Computed values

Task: estimate the HSE06 result for the (100) surface of Cs2Tl3Cl5 (space group C2/m) (6.7 Å film).
Answer: calculated lowest direct band-gap energy E_dir 4.218 eV

Task: estimate the HSE06 result for the (100) face of CsZnInP2 (space group C2/m) (13.3 Å film).
Answer: calculated lowest direct band-gap energy E_dir 1.433 eV

Q: What does HISS+SOC give for a 2D sheet of TlGeF2Br (space group P2_1/m) (1 layer) (remark: doubtful: the cell may not be fully relaxed)?
A: The calculated lowest direct band-gap energy E_dir is 4.044 eV.

Q: What does HISS+SOC give for a (010) thin film of CaInBr3 (about 14 Å thick, with Tl for the outermost In)?
A: The calculated lowest direct band-gap energy E_dir is 3.805 eV.

Q: What does LDA (VWN) give for a 2D sheet of LiScI4 (space group C2/m) (2 layers)?
A: The calculated lowest direct band-gap energy E_dir is 1.472 eV.

Q: What does HSEsol give for a 2D sheet of Th2S2SeH2 (space group R-3m) (2 layers)?
A: The calculated lowest direct band-gap energy E_dir is 3.688 eV and the orientationally averaged effective hole mass (harmonic average) is 1.075 m0.

Q: What does vdW-DF3-opt2 give for the (10-10) face of ZnPbF6 (space group R-3) (7.6 Å film)?
A: The calculated lowest direct band-gap energy E_dir is 0.685 eV.

Q: What does r2SCAN-L give for InGaTe3 (space group P21/c)?
A: The calculated lowest direct band-gap energy E_dir is 0.947 eV.

Task: estimate the BEEF-vdW result for the (11-20) face of Ga3AlP2Sb2 (space group R3m) (6.1 Å film).
Answer: calculated lowest direct band-gap energy E_dir 0.384 eV

Q: What does HSEsol give for the (11-20) face of CsSrBr3 (space group R3c) (12.5 Å film)?
A: The calculated lowest direct band-gap energy E_dir is 5.239 eV.

Task: estimate the LDA result for ThS2 (space group Fm-3m).
Answer: calculated lowest direct band-gap energy E_dir 2.425 eV

Task: estimate the HSE12s+SOC result for a 2D sheet of Ca2HgBr6 (space group C2/m) (4 layers).
Answer: calculated lowest direct band-gap energy E_dir 3.165 eV

Task: estimate the HSEsol result for the (100) face of CdZn2Te3 (space group Cmc2_1) (19.7 Å film).
Answer: calculated lowest direct band-gap energy E_dir 2.189 eV

Q: What does r2SCAN give for the (001) surface of Lu2Te3 (space group Fddd) (12.6 Å film)?
A: The calculated lowest direct band-gap energy E_dir is 1.491 eV.

Task: estimate the HSE06 result for the (10-10) surface of SnSiGe2 (space group P-3m1) (10.7 Å film, hydrogen-capped).
Answer: calculated lowest direct band-gap energy E_dir 0.903 eV

Task: estimate the r2SCAN result for the (11-20) face of CsRb4I5 (space group R-3m) (5.2 Å film).
Answer: calculated lowest direct band-gap energy E_dir 4.397 eV

Q: What does r2SCAN give for BaAg2HfSe4 (space group I222)?
A: The calculated lowest direct band-gap energy E_dir is 1.476 eV.

Task: estimate the HSE06 result for the (110) face of TlCuZrSe3 (space group Cmcm) (11.0 Å film).
Answer: calculated lowest direct band-gap energy E_dir 1.653 eV

Task: estimate the mTASK result for a 2D sheet of Hf2SSe3 (space group Pmn2_1) (3 layers).
Answer: calculated lowest direct band-gap energy E_dir 1.526 eV
In the lab, bulk Hf2SSe3 (alloy, P-3m1) shows a band gap of 1.35 eV (300 K, optical absorption edge).

Task: estimate the HSE06 result for the (11-20) face of LuSF (space group R-3m) (7.8 Å film).
Answer: calculated lowest direct band-gap energy E_dir 3.873 eV

Task: estimate the r2SCAN result for the (11-20) face of FrScSe2 (space group P6_3/mmc) (10.0 Å film).
Answer: calculated lowest direct band-gap energy E_dir 1.738 eV

Task: estimate the HSE03 result for the (010) face of B4P2AsSb (space group Cm) (6.7 Å film).
Answer: calculated lowest direct band-gap energy E_dir 1.355 eV

Task: estimate the r2SCAN result for the (100) surface of Ga5NAs4 (space group Imm2) (7.7 Å film).
Answer: calculated lowest direct band-gap energy E_dir 1.674 eV

Task: estimate the PBEsol result for the (100) face of Mg4ZnSe5 (space group I-4m2) (8.3 Å film).
Answer: calculated lowest direct band-gap energy E_dir 2.479 eV